With MACE-MPA-0 (machine-learned potential), we obtain for Mn$_2$SiSe$_4$ (space group Cmmm) a VRH shear modulus G of 28.91 GPa, a Young's modulus (Voigt–Reuss–Hill average) of 72.59 GPa, a Poisson's ratio (Voigt–Reuss–Hill average) of 0.256, a longitudinal wave velocity of the polycrystalline aggregate of 4.193 km s⁻¹, an isotropic aggregate V$_S$ of 2.403 km s⁻¹ and an elastic Debye temperature θ$_D$ of 285.8 K.
With r2SCAN+SOC, we obtain for KAgPbF$_6$ (space group P312) a calculated E$_g$ of 1.4 eV.
In experiments on unstrained NbN (P63/mmc), the volume is 10.55 Å³/atom (diffraction). With PBEsol, we obtain for anti-NiAs-type NbN (+1.5% [1$\bar{1}$00] uniaxial strain) a mean atomic volume of 11 Å³/atom.
With DD-r2SCANH, we obtain for B$_2$CSe (space group I$\bar{4}$2d) (lattice parameters set to B$_2$CS values) a calculated direct band gap of 1.667 eV.
Calculations on MgCu2HfTe4 (space group I-42m) with PBE0 yield a calculated direct band gap of 2.476 eV.
With rVV10, we obtain for PdSe2Br6 (space group P-1) (at 3 GPa) a min. optical phonon freq. at Γ (imag. as negative) of 46.29 cm-1.
Measurements on unstrained Ti3Cu4 (I4/mmm) find an ordered moment of 0.17 μB (single crystal, for Ti, 5 K, single-crystal neutron diffraction). With HSE06, we obtain for Ti3Cu4 (space group I4/mmm) (-0.5% uniaxial strain along [001]) a near-Fermi-level density of states (DOS, window half-width ≈ 0.2 eV) of 0.304 states/eV per atom, a spin polarization near E$_F$ of -4.47 %, a largest local magnetic moment (spin contribution) of 0.562 Bohr magnetons, an E(ε) − E(0) of 0.195 meV/atom and a tension-positive uniaxial stress of -0.710 GPa.
Calculations on WSSe (space group P$\bar{3}$m1) (under biaxial strain of -0.8% in the (0001) plane) with PET-OMat-S+D3(BJ) (machine-learned potential) yield an E(ε) − E(0) of 1.885 meV/atom and a ⟨σ$_∥$⟩ (tension positive) of -2.035 GPa.
Calculations on NbTa$_2$C$_3$ (space group C2/m) with r2SCAN yield an a-axis lattice constant of 5.473 Å, a unit cell dimension b of 9.485 Å, a unit-cell edge length c of 3.160 Å, a mass per unit volume of 12.18 g/cm³, an average nearest-neighbor distance ⟨d$_{NN}$⟩ of 2.227 Å and an average distance between Nb and its 6 nearest neighbours of 2.248 Å.
With TASK, we obtain for LuAuOS (space group Cmme) (remark: doubtful) a reciprocal of the direction-averaged inverse hole effective mass of 0.316 m₀.
With PBEsol, we obtain for SnGe$_5$ (space group P3m1) (at a pressure of 4.5 GPa) a mean atomic volume of 23 Å³/atom.
Calculations on NbNiSi (space group P4/nmm) with r2SCAN yield a mean atomic volume of 13 Å³/atom.
With PBEsol, we obtain for K2HfNbO6 (space group Fm-3m) (remark: doubtful) an electron-phonon interaction constant lambda of 0.135 and an electronic mean free path at T = 300 K of 5.985 nm.
Calculations on VCr (space group Pm-3m) with LDA yield a mean atomic volume of 12 Å³/atom.
With r2SCAN, we obtain for Fr$_2$CdTe$_2$ (space group Ibam) a heat of formation of -1.1 eV atom⁻¹.
Calculations on Mn2AuGe (space group P4/mmm) with AM05 (remark: without LO-TO splitting) yield a highest phonon wavenumber at q = 0 (without LO–TO splitting) of 253 cm-1.